Computed values

## Mg2PH (R-3m)
TM results
calculated minimum vertical band gap: 2.737 eV

## trigonal MgZnO₂ (P3̄m1, trigonal), at a pressure of 5 GPa
DFT-PBEsol results
calculated minimum vertical band gap: 2.009 eV
measured: MgZnO2 (alloy, P63mc): band gap = 4.5 eV (film)